DFT-r2SCAN gives orthorhombic Pd5SiZn2 (Pbam) a B_0 of 168 GPa. DFT-r2SCAN predicts that tetragonal CuHf3 (P4/mmm) has a CIE L* of 81, a redness (a*) of -4, a b* of 9 and a CIELAB chroma of 10. r²SCAN+U gives Sr2Co(SeO3)2Cl2 (P21/c) a hole effective mass m_h* at 24° to the [101] axis of 4.0 m_e and a b-axis hole mass m_h,b of 18 m_e. DFT-HSE06 gives orthorhombic MgS2Zn (Pna21) a calculated direct gap E_g^dir of 4.03 eV and a calculated fundamental gap including spin–orbit effects of 4.01 eV. r²SCAN shifted to the HSE06 gap predicts that PdP2O7 (P21/c) has a calculated optical absorption onset relative to E_g of 0.28 eV, a photon energy at which the direct absorption coefficient reaches 10 μm⁻¹ of 3.19 eV, a coefficient of direct absorption for 589 nm light of 0.00 per μm and a theoretical maximum power conversion efficiency of a 0.5 μm thick solar cell from direct absorption of 5.5 %. DFT-HSE06 predicts that orthorhombic Ba2FeS5Sb (Pnma) has a calculated direct gap E_g^dir of 2.30 eV and a calculated fundamental gap including spin–orbit effects of 2.25 eV. When Ba2FeS5Sb (Pnma) is measured, the band gap is 0.95 eV (orthorhombic Pnma, powder, UV-vis-NIR absorption). r²SCAN+rVV10 gives cubic BiK3Te3 (P213) a calculated bandgap energy of 1.8 eV. r²SCAN + spin-orbit coupling predicts that rhombohedral COS (R3m) has a valence-band spin splitting of 0.00 meV and a conduction-band spin splitting of 3 meV. r²SCAN+rVV10 gives cubic Bi4Ce3Pd3 (I-43d) a relative change in magnetic moment per unit volumetric strain, (dM/M)/(dV/V) of 1.62 and a bulk modulus of elasticity of 73.8 GPa. DFT-r2SCAN gives rhombohedral C2TiV (R-3m) a Ti 3d partial density of states at the Fermi level per eV per Ti atom of 0.30, a V 3d partial density of states at the Fermi level per eV per V atom of 0.95 and a C 2p partial density of states at the Fermi level per eV per C atom of 0.15. r²SCAN+rVV10 predicts that monoclinic Cl6CsInZn2 (C2/c) has a mean Bader basin volume V_Bader of Cs of 38.1 Å3, a mean Bader basin volume V_Bader of Zn of 12.6 Å3, a mean Bader basin volume V_Bader of In of 30.4 Å3 and a mean Bader basin volume V_Bader of Cl of 31.8 Å3. r²SCAN+rVV10 shifted to the HSE06 gap predicts that rhombohedral NaCmTe2 (R-3m) has a calculated optical absorption onset relative to E_g of 0.21 eV, a photon energy at which the direct absorption coefficient reaches 10 μm⁻¹ of 2.74 eV, a coefficient of direct absorption for 589 nm light of 1.4 per μm and a theoretical maximum power conversion efficiency of a 0.5 μm thick solar cell from direct absorption of 18.6 %. DFT-r2SCAN gives Pd5Pt6Bi (Immm) a bare Drude plasma energy of 3.37 eV, a lowest of the three principal unscreened plasma energies of 3.18 eV, a lowest bulk plasmon energy of 21.92 eV, a plasmonic figure of merit −ε′/ε″ at 633 nm of 0.64, a solar absorptance α_s (opaque) of 28 % and a daylight transmittance of a 10 nm film of 20 %. DFT-r2SCAN predicts that monoclinic AuMgPd3 (C2/c) has a calculated fundamental gap including spin–orbit effects of 0.00 eV. DFT-r2SCAN predicts that rhombohedral Au3In2Li3 (R3m) has a V/N of 17 Å³/atom. r²SCAN+U shifted to the HSE06 gap predicts that NaLiWCl6 (P-31c) has a refractive index for 589 nm light polarised normal to the c axis of 2.01 and a real part of the refractive index for E ∥ c at 589 nm of 2.00.